OsC4O4Cl2 (P42/mnm): theory against experiment

Volume: calculated: r²SCAN+rVV10 17.11 Å³/atom | experiment: 17.81 Å³/atom (diffraction)